{"formula": "CdZn4SeTe4", "sg": "Cm", "xc": "DFT (r2SCAN)", "smallest first-neighbour distance of zinc [Å]": 2.457, "maximum first-shell bond length around zinc [Å]": 2.649}
{"formula": "rocksalt RbF", "sg": "Fm-3m, no. 225", "xc": "DFT (PBEsol)", "εs": 7, "experiment": "static permittivity 6.5 (NaCl structure, 300 K, 500 Hz to 20 MHz)"}
{"formula": "cubic CdO", "sg": "Pm-3m, no. 221", "xc": "M06-SX", "calculated band gap [eV]": 0.0, "experiment": "CdO (Fm-3m): optical gap 2.3 eV (undoped)"}
{"formula": "triclinic C₁₈H₂₂Al₂O₄Se₂", "sg": "P-1, no. 2", "case": "at p = 4 GPa", "xc": "PET-OMat-S+D3(BJ) (machine-learned potential)", "mean atomic volume [Å^3/atom]": 9, "experiment": "C18H22Al2O4Se2 (P-1) at ambient pressure: volume 11.39 Å³/atom (163 K, diffraction)"}
{"formula": "Ir3RhCo6", "sg": "P3m1", "xc": "DFT (r2SCAN)", "calculated band gap [eV]": 0.0}
{"formula": "monoclinic Cd₂Zn₂Se₃Te", "sg": "C2, no. 5", "xc": "DFT (PBEsol)", "me* [m_0]": 0.07}
{"formula": "monoclinic AgTaI₆", "sg": "C2/m, no. 12", "xc": "MGGAC", "calculated minimum direct band gap [eV]": 0.490}
{"formula": "delafossite CuGaO₂", "sg": "R-3m, no. 166", "case": "shear strain of +1.12% between the [1-100] and [0001] directions", "xc": "PET-MAD-S 1.6 (machine-learned potential)", "E(ε) − E(0) [meV per atom]": 0.142, "σ_shear [GPa]": 0.384}
{"formula": "trigonal Mn₂Fe₃In₄", "sg": "P-3m1, no. 164", "case": "at p = 12 GPa", "xc": "rVV10", "magnetization M [Bohr magnetons per atom]": 1.3}
{"formula": "tetragonal HfVO₄", "sg": "I4₁md, no. 109", "case": "+1% uniaxial strain parallel to [100]", "xc": "DFT (PBEsol)", "calculated band gap [eV]": 0.0}
{"formula": "Na2CdBr4", "sg": "Cmmm", "xc": "DFT (LDA)", "calculated minimum direct band gap [eV]": 3.028}
{"formula": "tetragonal YCdAsO", "sg": "P4/nmm, no. 129", "xc": "DFT (r2SCAN)", "mean atomic volume [Å^3/atom]": 19}
{"formula": "C20H16Br4InS8Se8", "sg": "P-1", "case": "at 1 GPa", "xc": "r²SCAN+D3(BJ)", "maximum first-shell bond length around indium [Å]": 2.525, "relative change in volume ΔV/V0 [%]": -6.752}
{"formula": "tetragonal MnGe₂", "sg": "P4/mmm, no. 123", "case": "antiferromagnetic order between adjacent (001) planes", "xc": "DFT (PBEsol)", "unit-cell edge length a [Å]": 2.846, "cell length c [Å]": 5.351, "crystal density [g/cm³]": 7.670, "mean nearest-neighbour (NN) spacing [Å]": 2.470}
{"formula": "Ti₂CSn MAX phase", "xc": "DFT (r2SCAN)", "crystal density [g/cm³]": 6.301, "mean nearest-neighbour (NN) spacing [Å]": 2.344, "unit-cell edge length a [Å]": 3.169, "cell length c [Å]": 13.72, "mean Sn-site bond distance (CN = 12) [Å]": 3.061, "experiment": "density 6.36 g/cm³, a = 3.163, c = 13.675 Å"}
{"formula": "C7H7NO2S4", "sg": "P21/c", "case": "at 3 GPa", "xc": "HSE06+D3", "maximum first-shell bond length around sulfur [Å]": 1.741, "relative change in volume ΔV/V0 [%]": -13.46}